rhombohedral ReSb5O12(SO4)4 (R3, no. 146) was studied in r²SCAN+rVV10, where its energy of formation equals -1.41 eV/atom.

orthorhombic AgTe (Pmmn, no. 59) was studied in r²SCAN+D4, where its energy of formation equals -0.03 eV/atom.

Within r²SCAN, orthorhombic La3Ge2Si (Pnma, no. 62) is found to have an energy of formation of -0.88 eV/atom.

tetragonal HfCd (P4/mmm, no. 123) was studied in r²SCAN, where its energy of formation equals -0.08 eV/atom.

Cd2SnGeAs4 (I-4) was studied in r²SCAN+rVV10, where its energy of formation equals -0.15 eV/atom.

Within r²SCAN+rVV10, triclinic Cd2(OH)F3·H2O (P1, no. 1) is found to have an energy of formation of -1.70 eV/atom.

orthorhombic GdWN3 (Pna2_1, no. 33) was studied in r²SCAN, where its energy of formation equals -1.16 eV/atom.

tetragonal GdLu2Al5O12 (I4_1/acd, no. 142) was studied in r²SCAN+rVV10, where its energy of formation equals -3.60 eV/atom.

Within r²SCAN, monoclinic Ni3RhPt2 (P2/m, no. 10) is found to have an energy of formation of -0.08 eV/atom.

monoclinic NiH4As2O8 (P2/c, no. 13) was studied in r²SCAN+U, where its energy of formation equals -1.25 eV/atom.

Within r²SCAN+rVV10, CsY18N18 (P4/mmm) is found to have an energy of formation of -1.89 eV/atom.

rhombohedral BaLaWReN6 (R3, no. 146) was studied in r²SCAN, where its energy of formation equals -0.81 eV/atom.

Within r²SCAN, Mg5IrPt5Zn (Imm2) is found to have an energy of formation of -0.77 eV/atom.

Na2AuB5O9 (P212121) was studied in r²SCAN, where its energy of formation equals -2.26 eV/atom.

orthorhombic Y2ScTiGe2 (Pccm, no. 49) was studied in r²SCAN, where its energy of formation equals -0.81 eV/atom.

Within r²SCAN+U, monoclinic Al3CrO6 (P2_1/m, no. 11) is found to have an energy of formation of -3.12 eV/atom.

Zn16Ti15WO48 (R3) was studied in r²SCANh, where its energy of formation equals -2.63 eV/atom.

Within r²SCAN+D4, tungstenite (WS2) (P6_3/mmc, no. 194) is found to have an energy of formation of -0.92 eV/atom. Measurements on WS2 (P63/mmc) find a formation enthalpy of -259.4 kJ/mol, or -0.8962 eV/atom (thermochemical tables).

Within r²SCAN+rVV10, rhombohedral InGaTe2 (R3m, no. 160) is found to have an energy of formation of -0.40 eV/atom.

orthorhombic WAlSi (Fdd2, no. 43) was studied in r²SCAN, where its energy of formation equals -0.23 eV/atom.

Within r²SCAN+rVV10, tetragonal AcNbO4 (I4_1/a, no. 88) is found to have an energy of formation of -3.46 eV/atom.

monoclinic ZrTi8O6 (P2/m, no. 10) was studied in r²SCAN, where its energy of formation equals -2.28 eV/atom.

monoclinic Y2WC2 (C2/c, no. 15) was studied in r²SCAN, where its energy of formation equals -0.40 eV/atom.

monoclinic Pr2IrCu (P2_1/m, no. 11) was studied in GGA-PBEsol, where its energy of formation equals -0.36 eV/atom.

Within r²SCAN, rhombohedral Li3Ti3V5Co8Si8 (R3m, no. 160) is found to have an energy of formation of -0.55 eV/atom.

Within r²SCAN+rVV10, GeSe (Pnma) is found to have an energy of formation of -0.24 eV/atom.

Within r²SCAN+rVV10, orthorhombic BaLa9As8SeS (Pmmm, no. 47) is found to have an energy of formation of -1.95 eV/atom.

Li3TlGa2O6 (Cmc21) was studied in r²SCAN+rVV10, where its energy of formation equals -1.91 eV/atom.

Within r²SCAN+rVV10, orthorhombic CaAg2SiS4 (I222, no. 23) is found to have an energy of formation of -0.95 eV/atom.

Within r²SCAN, tetragonal Ca2Zn2ThSi3O12 (I4_1/acd, no. 142) is found to have an energy of formation of -3.01 eV/atom.

Cs3VMo2(SO4)6 (P-1) was studied in r²SCAN+U, where its energy of formation equals -1.91 eV/atom.

Within r²SCAN, TlIn30TcO32 (P4mm) is found to have an energy of formation of -1.50 eV/atom.